Computed values

CuNiTe (1 1 0) surface (space group F-43m, no. 216), 10.2 Å film by OFR2 → theoretical VBM–CBM gap 0.00 eV
BiMnS2Cl (0 1 0) surface (space group Pnma, no. 62), 5.7 Å film by DFT-PBEsol (remark: not the ground state) → surface energy γ 0.60 J m-2
ordered Cd0.5Hg0.5Te (space group Pm, no. 6), Al incorporated on the Hg sublattice (Al_Hg) (site 1 of 3), 1 in 6 by DFT-r2SCAN → theoretical width of the largest electronic gap close to E_F 0.228 eV, theoretical energy separation between the highest filled and lowest empty states 0.000 eV
SnPtRuSc (1 0 0) surface (space group I-4m2, no. 119), 10.7 Å film by PET-OMat-S (machine-learned potential) → surface energy γ 1.41 J m-2
ordered Sn0.5Si0.5C (space group R3m, no. 160), Bi incorporated on the Sn sublattice (Bi_Sn), 1 in 7 by PBEsol+D3(BJ) → DOS near E_F (about ±0.4 eV) 0.139 states/eV per atom
CoV3Hf2 (space group R-3m, no. 166), neutral missing Hf atom (Va_Hf), 24-atom cell by DFT-HSE06 → DOS near E_F (about ±0.4 eV) 0.819 states/eV per atom
Al5Mo (space group C2/c, no. 15), Si incorporated on the Mo sublattice (Si_Mo), 1 in 6 by r2SCAN+D3(BJ) → DOS near E_F (about ±0.4 eV) 0.324 states/eV per atom
ordered Mo2.5W0.5FeS4 (space group P1, no. 1) by DFT-PBEsol → DOS near E_F (about ±0.4 eV) 0.491 states/eV per atom, spin polarization P close to the Fermi level -19.49 %, largest atomic spin magnetic moment 2.832 μB, mixing energy relative to Mo3FeS4 and W3FeS4 in the P-1 structure -2.883 meV atom⁻¹
GaPd14Cr (space group P4/mmm, no. 123), neutral B interstitial (B_i), 32-atom cell by DFT-PBEsol (remark: doubtful) → total spin moment per cell 5.305 μB
InGa3AsBi3 (space group Pmm2) by DFT-r2SCAN → DOS near E_F (about ±0.4 eV) 0.107 states/eV per atom
CaIrO3-type MgGeO3, In incorporated on the Ge sublattice (In_Ge), 8.33% In by DFT-HSE06 → theoretical width of the largest electronic gap close to E_F 4.017 eV, theoretical energy separation between the highest filled and lowest empty states 0.170 eV, total spin moment per cell 1 μB, largest atomic spin magnetic moment 0.163 μB [measured: undoped MgGeO3 (Pbca): optical gap = 5.68 eV (polycrystal, 295 K, diffuse reflectance)]
ZrHfC (space group P3m1, no. 156), neutral missing Hf atom (v_Hf), 27-atom cell, from the pure elements by DFT (LDA) (remark: doubtful: it includes the strain energy of another functional's geometry) → formation enthalpy 5.16 eV
WZr2Hf2C5 (space group R3m, no. 160), Mo incorporated on the Hf sublattice (Mo_Hf) (site 2 of 2), 1 in 6 by DFT-PBEsol (remark: doubtful: the cells may differ in a second way, such as a distortion that only some of them made, so their differences needn't come from the stated change) → substitutional energy 1.89 eV
GeSe2 (space group I-42d, no. 122) by SCAN → theoretical width of the largest electronic gap close to E_F 1.972 eV, theoretical energy separation between the highest filled and lowest empty states 1.972 eV [measured: GeSe2 (amorphous): optical gap = 2.2 eV (optical absorption)]
Al6CuRu3 (0 1 0) surface (space group Amm2, no. 38), 8.7 Å film by DFT-PBEsol → surface energy γ 1.76 J m-2
KCu4S3 (space group P4/mmm), neutral Cu vacancy, 32-atom cell by DFT-HSE06 → DOS near E_F (about ±0.4 eV) 0.399 states/eV per atom